HSE06@PBE predicts that GaBP₂ (space group P3m1, No. 156) has a theoretical lowest direct band-gap energy E_dir of 1.851 eV.
PBEsol predicts that InBN₂ (space group P4̄m2, No. 115) has a theoretical band gap Eg of 0.77 eV.
PBE predicts that lithium nitrate (LiNO₃) (space group R3̄c, No. 167) (remark: doubtful: it includes the strain energy of another functional's geometry) has a ΔEf of -0.94 eV per atom. Experimentally, it has a formation enthalpy of -483.1 kJ/mol (298 K).
PBE predicts that fcc La (space group Fm-3m) has an incompressibility of 25 GPa. Measurements on it find a bulk modulus of 23.1 GPa (fcc).
PBE gives hcp scandium (space group P6₃/mmc, No. 194) a (ρλ)_ab of 14.15 10⁻¹⁶ Ω m² and an out-of-plane (c-axis) ρλ product of 5.261 10⁻¹⁶ Ω m².
WC gives rock-salt zirconium nitride (space group Fm3̄m, No. 225) (-1.5% biaxial strain in the (001) plane) a mean density of states in a window of roughly ±0.2 eV centred on EF of 0.315 states/eV per atom, a mean magnitude of the group velocity on the Fermi surface of 10.61 10⁵ m/s, a strain energy of 11.09 meV per atom and an average in-plane stress (tensile positive) of -10.38 GPa.
vdW-DF2 gives Tl₂CdCl₄ (space group I4/mmm, No. 139) a V/N of 33.8 Å³/atom.
PBE predicts that rutile osmium dioxide (at 5 GPa) (remark: without LO-TO splitting) has a highest phonon wavenumber at q = 0 (without LO–TO splitting) of 717 cm⁻¹. Experiment gives OsO2 (P42/mnm) at ambient pressure a highest zone-centre phonon of 725 cm⁻¹ (single crystal, 295 K, Raman).
PET-OMAD-S (machine-learned potential) gives rhombohedral sodium azide (+3% uniaxial strain along [0001]) a strain energy of 2.861 meV per atom and a uniaxial stress (+ tensile, − compressive) of 2.180 GPa.
PET-OMAD-S (machine-learned potential) gives CsCl-type YAu a ΔEf of -0.86 eV per atom.
LDA gives GaBAs₂ (space group P4̄m2, No. 115) a theoretical band gap Eg of 0.26 eV.
PBEsol predicts that gallium arsenide (GaAs) (+4.5% biaxial strain in the (001) plane) has a theoretical band gap Eg of 0.00 eV. In experiments on unstrained GaAs (F-43m), the band gap is 1.4 eV (300 K).
PBEsol predicts that AlBN2 (space group P3m1) has a c13 of 112.5 GPa, a c33 of 640.2 GPa, a c44 of 120.3 GPa, a Poisson's ratio νH in the Hill approximation of 0.261, an empirically estimated Vickers hardness of 21.71 GPa and a vL (polycrystal) of 11.55 km/s.
r2SCAN gives zinc-blende BP (space group F-43m) (at 20 GPa) a theoretical band gap Eg of 1.27 eV. As measured, BP (F-43m) at ambient pressure has a band gap of 2.1 eV.
PBEsol predicts that α-tin (space group Fd3̄m, No. 227) (at 2 GPa) has a V/N of 33.5 Å³/atom. In experiments on Sn (Fd-3m) at ambient pressure, the volume is 34.19 Å³/atom (diffraction).
LDA predicts that TaNbC2 (space group P4/mmm) has a lowest q = 0 optical phonon frequency ν_opt (minus sign if imaginary) of 184.7 cm⁻¹.
rSCAN predicts that ordered Na₀.₇₅Li₀.₂₅Cl (space group Pm3̄m, No. 221) has a theoretical band gap Eg of 6.06 eV.
r2SCAN gives Ti₂NbCN₂ (space group P3m1, No. 156) a phonon contribution to the basal-plane electrical resistivity at room temperature of 33.23 μΩ cm, a phonon contribution to the c-axis resistivity at room temperature of 29.07 μΩ cm, an electron-phonon coupling constant λ of 0.930 and a mean free path of electrons at room temperature of 2.897 nm.
PBE0@PBE gives HgZn₂S₃ (space group I4̄m2, No. 119) a theoretical band gap Eg of 2.72 eV.
PBE+D3 predicts that B1 barium sulfide (+0.5% biaxial strain in the (001) plane) has a reciprocal of the direction-averaged inverse hole effective mass of 0.557 mₑ, a strain energy of 0.545 meV per atom and an average in-plane stress (tensile positive) of 0.511 GPa.
PET-MAD-S 1.6+D3(BJ) (machine-learned potential) predicts that ordered Ga₀.₅Al₀.₅P (space group P3m1, No. 156) has a V/N of 20.1 Å³/atom.
r2SCAN predicts that hcp titanium (-2.4% biaxial strain in the (0001) plane) has a lowest q = 0 optical phonon frequency ν_opt (minus sign if imaginary) of 139.7 cm⁻¹, a phonon contribution to the basal-plane electrical resistivity at room temperature of 44.28 μΩ cm, a phonon contribution to the c-axis resistivity at room temperature of 40.35 μΩ cm, an electron-phonon coupling constant λ of 0.486 and a mean free path of electrons at room temperature of 3.233 nm. Measurements on unstrained Ti (P63/mmc) find a resistivity of 48 μΩ cm (single crystal, along c, 273 K) and an electron–phonon coupling constant of 0.38 (by McMillan's formula, from Tc and Debye temperature, mu* = 0.13). Measurements on unstrained Ti (α, hexagonal close-packed, P63/mmc) find a resistivity of 45.35 μΩ cm (single crystal, in the basal plane, 298 K).
PBEsol predicts that rock-salt cesium fluoride has a c44 of 7.68 GPa, a Poisson's ratio νH in the Hill approximation of 0.316, a vL (polycrystal) of 2.918 km/s, an aggregate shear-wave velocity VS of 1.515 km/s and a Debye temperature from elastic wave velocities of 169.4 K. When CsF (Fm-3m) is measured, the C44 is 7.58 GPa (rocksalt), the Poisson's ratio is 0.323 (NaCl structure, polycrystal, 298 K, Voigt-Reuss-Hill average of single-crystal constants, from single-crystal elastic constants) and the Debye temperature is 245 K.
LDA predicts that NiCuAl2 (space group P4/mmm) has a ΔEf of -0.48 eV per atom.
PBEsol predicts that MoW₂ (space group P3̄m1, No. 164) (on the lattice of TiW2) has an average nearest-neighbor distance of 2.718 angstrom and a mean bond length between the Mo site and its 8 nearest neighbours of 2.725 angstrom.
LDA predicts that Hf2SiGeS2 (space group P-4m2) has a mixing energy relative to HfSiS and HfGeS in the P4/nmm structure of 4.635 meV per atom.
PBEsol predicts that Y₃ZrB₈ (space group P6/mmm, No. 191) has a mass density of 5.416 g cm⁻³, an average nearest-neighbor distance of 2.114 angstrom, an a of 6.499 angstrom, a lattice parameter c of 3.726 angstrom, an average distance between Y and its 12 nearest neighbours of 2.655 angstrom and an average distance between Zr and its 12 nearest neighbours of 2.612 angstrom.
r2SCAN predicts that anti-CdI2-type tantalum hemicarbide (+2% uniaxial strain along [0001]) has a mean density of states in a window of roughly ±0.2 eV centred on EF of 0.225 states/eV per atom, a strain energy of 7.789 meV per atom and a uniaxial stress (+ tensile, − compressive) of 8.851 GPa.
PBEsol predicts that AlB2-type molybdenum diboride (on the lattice of NbB2) has an incompressibility of 256 GPa. When MoB2 (P6/mmm) is measured, the bulk modulus is 317 GPa (powder, synchrotron XRD in a diamond anvil cell to 32.1 GPa).
r2SCAN predicts that iridium (Ir) (+3% biaxial strain in the (001) plane, other dimensions held) has a (ρλ)_ab of 3.800 10⁻¹⁶ Ω m², an out-of-plane (c-axis) ρλ product of 4.070 10⁻¹⁶ Ω m², a strain energy of 63.93 meV per atom and an average in-plane stress (tensile positive) of 22.30 GPa.
SevenNet-0 (machine-learned potential) gives RuIr (space group P3̄m1, No. 164) a ΔEf of 0.06 eV per atom.
WC gives ordered MoAs₀.₅P₀.₅ (space group P6̄m2, No. 187) a mean density of states in a window of roughly ±0.2 eV centred on EF of 0.431 states/eV per atom and a mean magnitude of the group velocity on the Fermi surface of 5.696 10⁵ m/s.